Crystal & Space group & Case & Theory & Remark & Room-temperature resistivity [μΩ-cm] & experimental value \\
\hline
CsCl-type RuGa & - & +2% biaxial strain in the (110) plane & DFT (r2SCAN) & - & 13.7 & - \\
Ti3NbN4 & Pm-3m & - & DFT (PBEsol) & - & 20.1 & - \\
CaF2-type PtGa2 & - & - & DFT (r2SCAN) & - & 10.7 & resistivity 19.05 μΩ cm (single crystal, 293 K, four-probe) \\
LaB6 & Pm-3m & +2% uniaxial strain along [001] & DFT (PBEsol) & - & 7.8 & unstrained LaB6 (simple cubic, CsCl-type, Pm-3m): resistivity 15 μΩ cm (293 K) \\
ScRh3B & Pm-3m & - & DFT (r2SCAN) & - & 27.9 & - \\
B2 TiRu & Pm-3m & +1% biaxial strain in the (110) plane & DFT (PBEsol) & - & 5.4 & - \\
NaTiS2 & R-3m & - & DFT (PBEsol) & doubtful & 160.2 & - \\
bcc Ta & - & at 1.5 GPa & DFT (r2SCAN) & - & 13.8 & Ta (body-centered cubic, Im-3m) at ambient pressure: resistivity 13.5 μΩ cm (293 K) \\
VMoC & I-4m2 & - & DFT (PBEsol) & - & 43.9 & - \\
CsCl-type MgRh & Pm-3m & - & DFT (PBEsol) & - & 5.1 & - \\
γ-ZrH & P4_2/mmc & +2.25% shear strain between [001] and [100] & DFT (PBEsol) & - & 26.3 & - \\
HfTiC & R3m & - & DFT (PBEsol) & - & 25.7 & - \\
CsCl-type ScAg & - & - & DFT (PBEsol) & - & 22.1 & - \\
L12 Pt3Lu & Pm-3m & - & DFT (PBEsol) & - & 14.3 & - \\
Pt & Fm-3m & -1.5% biaxial strain in the (001) plane & DFT (r2SCAN) & - & 9.7 & unstrained Pt (fcc, Fm-3m): resistivity 11 μΩ cm \\
AlB2-type TaB2 & - & -2% biaxial strain in the (11-20) plane & DFT (PBEsol) & - & 8.4 & unstrained TaB2 (P6/mmm): resistivity 14 μΩ cm \\
hcp Ca & P63/mmc & started as hcp & DFT (PBEsol) & doubtful & 8.9 & Ca (Fm-3m): resistivity 3.6 μΩ cm (273 K) \\
Ti2CO & R-3m & on the lattice of Ti2CN & DFT (PBEsol) & - & 12.8 & - \\
L12 TiPd3 & - & +1.6% uniaxial strain along [001] & DFT (PBEsol) & - & 12.2 & - \\
TiWCuAl & F-43m & - & DFT (PBEsol) & - & 63.7 & - \\
W2VN3 & P-6m2 & - & DFT (PBEsol) & doubtful & 20.6 & - \\
L12 LiAl3 & - & - & DFT (PBEsol) & - & 4.8 & - \\
InTe & Fm-3m & at 4 GPa & DFT (r2SCAN) & - & 15.2 & - \\
TiMoAlC & P6_3mc & - & DFT (PBEsol) & - & 24.0 & - \\
NbTa & Pm-3m & - & DFT (r2SCAN) & - & 16.4 & Nb0.5Ta0.5 (alloy, Im-3m): resistivity 16.66 μΩ cm (300 K, drawn wire) \\
fluorite-type LuH2 & Fm-3m & - & DFT (PBEsol) & - & 11.8 & resistivity 9.3 μΩ cm (cubic fluorite, 295 K, four-probe resistivity) \\
AlB2-type ScB2 & P6/mmm & at 3 GPa & DFT (PBEsol) & - & 7.5 & ScB2 (P6/mmm) at ambient pressure: resistivity 55 μΩ cm \\
CoAgAl2 & Fm-3m & - & DFT (r2SCAN) & - & 15.0 & - \\
rock-salt ZrB & Fm-3m & - & DFT (PBEsol) & - & 9.9 & resistivity 30 μΩ cm (fcc) \\
fluorite-type AuGa2 & - & at 5 GPa & DFT (PBEsol) & - & 8.5 & AuGa2 (Fm-3m) at ambient pressure: resistivity 13 μΩ cm (295 K, quoted from Jan et al.) \\
B2 MgSc & Pm-3m & - & DFT (PBEsol) & - & 26.6 & - \\
epsilon-Ti2N & P4_2/mnm & - & DFT (PBEsol) & - & 21.0 & - \\